monoclinic AlTaO4 (P2/c, No. 13); DFT (PBE); volume: 10.3 Å³ per atom; vs experiment: AlTaO4 (C2/m): volume 11.73 Å³/atom (diffraction)